DFT results

Task: estimate the rev-vdW-DF2 result for a free-standing 2D crystal of gallium antimonide (GaSb) (parallel-stacked bilayer, Sb on top of Sb).
Answer: work function 4.52 eV

Task: estimate the r²SCAN+D4 result for a sheet of InTe (two layers, turned 180°, Te over Te).
Answer: binding energy of the two layers 0.104 J/m²

Task: estimate the PBE result for Sn2SiGeC4 [P3m1] (2 + 2 superlattice).
Answer: hole mass (harmonic mean over directions) 0.413 m_e

In the lab, LaGe2 (I41/amd) shows a density of 7.059 g/cm³ (α-ThSi2 type, pycnometric) and a = 4.321, c = 14.209 Å (α-ThSi2 type).
Q: What does PBE give for alpha-ThSi2-type lanthanum digermanide [I41/amd, No. 141]?
A: The density is 6.458 g/cm³, the mean distance to the nearest neighbour is 2.803 Å, the lattice constant a is 4.303 Å, the lattice constant c is 15.78 Å and the mean distance from Ge to its 3 nearest neighbours is 2.559 Å.

Q: What does r²SCAN give for orthorhombic Ag1 Cu3 Ni2 Sn2 [Pmm2, No. 25]?
A: The volume is 14.3 Å³ per atom.

Q: What does PBE+D3(BJ) give for hexagonal S1 Se1 Ta1 [P-6m2, No. 187]?
A: The volume is 19.7 Å³ per atom.

Task: estimate the LDA result for a free-standing 2D crystal of B2 S2 Te1 (parallel-stacked bilayer with S directly above non-interfacial S).
Answer: density of states within about 0.2 eV of the Fermi level 0.318 states/eV per atom

Q: What does PBE give for orthorhombic Au3 Ir4 Pd3 [Pmmm, No. 47] (1/1 SL)?
A: The theoretical band gap is 0.00 eV.

Task: estimate the r²SCAN+rVV10 result for a free-standing 2D crystal of Hg1 Pb1 Te2 (bilayer, 0° twist, Te at the hollow site) (remark: doubtful).
Answer: ionization potential 5.33 eV

Q: What does PBE give for rhombohedral Na2 Nb1 O6 Ta1 [R3, No. 146]?
A: The theoretical band gap is 2.72 eV.

Q: What does PET-MAD-S 1.6 (machine-learned potential) give for MoWB4 [P-3m1] (4 + 4 superlattice)?
A: The volume is 9.1 Å³ per atom.

Task: estimate the PBEsol result for Pb4C2SiGe [Pm] (2 + 2 superlattice).
Answer: mean distance from Ge to its 4 nearest neighbours 2.677 Å and mean distance from Si to its 4 nearest neighbours 2.631 Å

Q: What does PBEsol give for monoclinic Mo1 O6 W1 [P21/m, No. 11] (2/2 SL)?
A: The energy of formation is -2.11 eV per atom.

Task: estimate the PBE result for trigonal C1 N1 Nb1 Ta1 [P3m1, No. 156] (2/2 SL).
Answer: density of states within about 0.4 eV of the Fermi level 0.496 states/eV per atom

Task: estimate the PBE+D3(BJ) result for a free-standing 2D crystal of bismuth(III) selenide (Bi2Se3) (parallel bilayer, Se-on-Bi stacking).
Answer: electron affinity 5.01 eV

Task: estimate the PET-OMat-S (machine-learned potential) result for Ru2Cu [P-3m1].
Answer: energy of formation 0.20 eV per atom

As measured, Mo2 S3 Se1 (alloy, P63/mmc) has an optical gap of 1.79 eV (1 layer, photoluminescence).
Task: estimate the GFN1-xTB (tight binding) result for trigonal Mo2 S3 Se1 [P3m1, No. 156] (remark: doubtful: it relaxed to a cell whose proportions differ from the given one's by over 8%).
Answer: theoretical band gap 0.75 eV

Task: estimate the r²SCAN result for a free-standing 2D crystal of Ge1 Hg1 Se2 (bilayer, one layer rotated by 180°, Se directly above Hg) (remark: doubtful).
Answer: work function 5.82 eV

Task: estimate the PBE result for cubic Laves phase SrPd2 [Fd-3m].
Answer: energy of formation -0.63 eV per atom

As measured, MgO (periclase, cubic, Fm-3m) has a density of 3.6 g/cm³.
Task: estimate the PBEsol result for B3 magnesia.
Answer: density 2.786 g/cm³, mean distance to the nearest neighbour 1.983 Å, lattice constant a 4.580 Å and mean distance from Mg to its 4 nearest neighbours 1.983 Å

Task: estimate the PBE+D3(BJ) result for a free-standing 2D crystal of tantalum diselenide (TaSe2) (parallel-stacked bilayer, Se on top of Se).
Answer: work function 5.39 eV

Q: What does PBE give for Ru2GeSi [P21]?
A: The mean distance from Ru to its 13 nearest neighbours is 2.756 Å.

Task: estimate the HSE06@PBE result for a free-standing 2D crystal of Ga1 In1 S2 (parallel-stacked bilayer, S on top of S) (remark: doubtful).
Answer: electron affinity 4.56 eV

Task: estimate the rev-vdW-DF2 result for a free-standing 2D crystal of molybdenum ditelluride (MoTe2) (bilayer, 180° twist, Te above a hollow site) (remark: doubtful: two programs disagree under rev-vdW-DF2).
Answer: binding energy of the two layers 0.282 J/m²

Q: What does r²SCAN+D3(BJ) give for monoclinic Mo1 Nb1 S4 [Cm, No. 8] (remark: doubtful)?
A: The density of states within about 0.4 eV of the Fermi level is 0.408 states/eV per atom.

Q: What does PBEsol give for InGa3As2SbP [Pm] (1 + 1 superlattice)?
A: The mean distance from Sb to its 4 nearest neighbours is 2.629 Å and the mean distance from P to its 4 nearest neighbours is 2.470 Å.

Task: estimate the PET-OMat-S (machine-learned potential) result for monoclinic Ge1 Ni1 Pd1 Si1 [Pm, No. 6] (1/1 SL).
Answer: energy of formation -0.40 eV per atom

Task: estimate the PBEsol result for monoclinic Al1 As1 Ga1 Sb1 [Cm, No. 8] (2/2 SL).
Answer: hole mass (harmonic mean over directions) 0.113 m_e

Task: estimate the SevenNet-l3i5 (machine-learned potential) result for MgZnSn2Se4 [Pm] (1 + 1 superlattice).
Answer: volume 28.7 Å³ per atom

Q: What does LDA give for a free-standing 2D crystal of Sb1 Sc1 Te3 (parallel bilayer, Te-on-Sb stacking) (remark: doubtful)?
A: The ionization potential is 3.60 eV.

Task: estimate the PBE result for In2Ga2P2SbAs [Pmm2] (2 + 2 superlattice).
Answer: mean distance from Sb to its 4 nearest neighbours 2.718 Å

Task: estimate the PW91 result for orthorhombic As1 Nb1 P1 Ta1 [Imm2, No. 44] (remark: doubtful: it includes the strain energy of another functional's geometry).
Answer: energy of formation -0.78 eV per atom